Task: estimate the PBE result for B2 AlRu.
Answer: volume 13.5 Å³ per atom
When it is measured, the volume is 13.39 Å³/atom (diffraction).

Task: estimate the PBE+D3 result for L12 LaTl3 (space group Pm-3m) (remark: doubtful).
Answer: density of states within about 0.2 eV of the Fermi level 0.496 states/eV per atom and mean Fermi velocity 5.982 10⁵ m/s

Task: estimate the LDA result for monoclinic Mo1 S1 Te1 (space group Cm) (uniaxially strained by +1.5% along [001]).
Answer: theoretical smallest direct gap 0.919 eV

Task: estimate the PBEsol result for cubic Hg2 Sr1 Tl1 (space group Fm-3m).
Answer: lowest optical phonon at the zone centre (negative if imaginary) 60.60 cm⁻¹

Q: What does PET-OMat-S (machine-learned potential) give for HfZrNi2Al2 (space group P-62m) (remark: without LO-TO splitting)?
A: The highest zone-center phonon is 354 cm⁻¹.

Task: estimate the vdW-DF-cx result for tetragonal Ir1 K2 Mo1 O6 (space group P4/mmm).
Answer: theoretical band gap 0.00 eV

Task: estimate the PBE result for HfSi (space group Cmcm).
Answer: volume 20.1 Å³ per atom
In the lab, HfSi (Pnma) shows a volume of 16.97 Å³/atom (diffraction).

Task: estimate the LDA result for rhombohedral C5 Si4 Ta1 (space group R3m) (remark: doubtful: it includes the strain energy of another functional's geometry).
Answer: formation energy -0.08 eV per atom

Task: estimate the GW (G0W0 from PBE) result for Ga1 P1.
Answer: theoretical band gap 2.06 eV
In the lab, Ga1 P1 (F-43m) shows a band gap of 2.25 eV (zincblende, indirect).

Q: What does PBE give for orthorhombic Ba1 O6 Pb1 Sn1 Ti1 (space group Aem2)?
A: The volume is 15.2 Å³ per atom.

Task: estimate the PET-MAD-S 1.6 (machine-learned potential) result for Rb2PdCl4 (space group P4/mmm) (+1.6% biaxial strain in the (001) plane).
Answer: volume 33.1 Å³ per atom

Task: estimate the PBE result for rhombohedral Cd2 Ge1 O6 Sn1 (space group R3) (+1% (0001) biaxial strain).
Answer: strain normal to the (0001) plane -0.996 %

Q: What does rev-vdW-DF2 give for hexagonal Fe1 Nb1 Se4 (space group P-6m2)?
A: The volume is 20.3 Å³ per atom.

Q: What does PBE give for delafossite CuInO2 (space group R-3m) (-3% uniaxial strain along [0001], other dimensions held)?
A: The energy relative to the unstrained cell is 13.14 meV/atom and the uniaxial stress, positive in tension is -9.707 GPa.

Task: estimate the r2SCAN result for orthorhombic O3 Pd1 Sr2 (space group Immm) (+1.5% (100) biaxial strain).
Answer: volume 15.5 Å³ per atom
Experiment gives unstrained O3 Pd1 Sr2 (Immm) a volume of 15.05 Å³/atom (diffraction).

Q: What does PBEsol give for CoAgNi (space group P3m1) (remark: doubtful)?
A: The density of states within about 0.4 eV of the Fermi level is 1.112 states/eV per atom and the largest spin moment on one atom is 1.732 μB.

Task: estimate the PBE result for CdIn2Se4 (space group Fd-3m) (on the lattice of CdIn2S4) (remark: doubtful).
Answer: static dielectric constant 13.5

Q: What does MACE-MPA-0 (machine-learned potential) give for hexagonal La2O2S (+0.75% (0001) biaxial strain) (remark: without LO-TO splitting)?
A: The highest zone-center phonon is 378 cm⁻¹.

Task: estimate the PBEsol result for La3YAl4O12 (space group Im-3m) (at 3 GPa) (remark: without LO-TO splitting).
Answer: highest zone-center phonon 778 cm⁻¹

Q: What does PBEsol give for InBNSb (space group Cm) (remark: doubtful: it relaxed to a cell whose proportions differ from the given one's by over 8%)?
A: The volume is 18.2 Å³ per atom.

Q: What does PBE+D3 give for Sn2S2SeTe (space group P3m1) (+1% biaxial strain in the (0001) plane)?
A: The volume is 26.6 Å³ per atom.

Task: estimate the r2SCAN result for monoclinic Al1 Cu4 In3 O8 (space group P2/m) (uniaxially strained by +0.5% along [001]).
Answer: theoretical smallest direct gap 0.904 eV

Task: estimate the PBE result for trigonal N3 Nb1 Zr2 (space group P-3m1).
Answer: volume 11.7 Å³ per atom

Q: What does PBE give for TaNbO4 (space group Cmmm) (at 6 GPa)?
A: The density of states within about 0.2 eV of the Fermi level is 0.494 states/eV per atom.